Simulation summary

At the r²SCAN+U level, MnO6Rb6Tl [P2_1, #4] shows a formation energy of -1.45 eV per atom. At the r²SCAN, with independent particles level, AlMoSi [P3_212, #153] shows a film's extinction coefficient k at 365 nm of 2.10 and a film's refractive index n at 365 nm of 4.04. At the hybrid DFT (HSE06) level, SrTeO3 [P21/c] shows a volume of 17.3 Å³ per atom. Experiment gives SrTeO3 (C2) a volume of 17.89 Å³/atom (295 K, diffraction). At the DFT (r2SCAN) level, Nb3Ag [Cmmm] shows a magnetic moment of 0.00 μB per atom. According to r²SCAN+rVV10, magnesium ditelluride [Pnnm, #58] has a formation energy of -0.67 eV per atom. According to r²SCAN+rVV10, GeSbScTe4 [Pnma, #62] (temperature: 300) has a lattice thermal conductivity along c at 300 K by the Boltzmann equation in r2SCAN of 0.80 W/(m K). At the DFT (r2SCAN) level, PbBO3 [R-3c] shows a volume of 12.8 Å³ per atom. According to phonons alone in r²SCAN, at 300 K, Ca2Mg2Cu6Zn9 [R-3m] (spin-orbit: if heavy) has a phonon-limited resistivity at 300 K of 12.52 μΩ cm and a mean free path of electrons at 300 K in r2SCAN, with any correction for spin-orbit coupling of 11.5 nm. According to HSE06, on the structure from r²SCAN, of the electrons alone, at long wavelengths, GGG (GGG) has a birefringence in HSE06 of 0.000 and a refractive index in HSE06 of 1.935. In experiments on Gd3Ga5O12 (Ia-3d), the refractive index is 1.95 (garnet, single crystal, at 589 nm). At the r²SCAN+rVV10 level, tetragonal thallium indium selenide shows a density of 7.11 g/cm³, an energy above competing phases of -41 meV/atom and a cohesive energy of 3.27 eV/atom. Experiment gives it a density of 7.18 g/cm³ (tetragonal, single crystal, 293 K). At the r²SCAN+rVV10 level, CdZnSi2P4 [I-4] shows a shear modulus of 50 GPa and a Young's modulus of 126 GPa. According to DFT (r2SCAN), BBe2LiO4 [I-42m, #121] (temperature: 300) has a lattice thermal conductivity along c at 300 K by the Boltzmann equation in r2SCAN of 90.47 W/(m K). According to DFT (r2SCAN), CdCo5In10 [P2/m, #10] has a density of 8.18 g/cm³, an energy above competing phases of 46 meV/atom and a cohesive energy of 3.01 eV/atom. According to Boltzmann equation in PET-MAD, on a structure that the potential relaxed and DFT didn't, thallium indium sulfide [R-3m, #166] (temperature: 300) has a mean width of the phonons, as a share of their frequency, at 300 K by the Boltzmann equation in a learned potential of 8.39 %. According to r²SCANh, Bi2Ti2O7 [P32] has a volume of 12.9 Å³ per atom. According to DFT (r2SCAN), Mg2Hf(CN2)N2 [P-3m1] has a density of 5.61 g/cm³, an energy above competing phases of 13 meV/atom and a cohesive energy of 5.77 eV/atom. At the DFT (r2SCAN) level, Cu4Sn3 [R-3m, #166] shows a volume of 18.6 Å³ per atom. At the revTPSS level, LaO6RhSrTi [P2_1, #4] shows a magnetic moment of 0.00 μB per atom. According to DFT (r2SCAN), SiSnTe2 [Cm, #8] has a volume of 29.3 Å³ per atom. According to DFT (r2SCAN), rock-salt zirconium monosulfide (1 0 0) [Fm-3m, #225] has a work function of 3.22 eV. According to DFT (r2SCAN), Fe4Mn3Si3V2 [Imm2, #44] has a largest atomic moment of 2.71 μB, a magnetisation of 0.27 T, a size of the spin polarisation at Fermi level of 98 % and a lead of parallel spins over the best other order of 9 meV per magnetic atom. At the DFT-PBEsol level, CuTi3 (3 1 0) [Pm-3n, #223] shows a work function of 3.75 eV. According to DFT (r2SCAN), GeHgSr2 (1 1 1) [Fm-3m, #225] has a surface energy of 0.58 J/m². According to DFT (r2SCAN), the (111) surface of Cs2VSe3 [Cmcm] has a surface energy of 0.16 J/m².